Cs2PdBr6 (Fm-3m): theory against experiment

Band gap
- calculated, PBE: 0.79 eV
- measured: 1.6 eV (vacancy-ordered perovskite, direct)
- measured: 1.58 eV (single crystal, diffuse reflectance)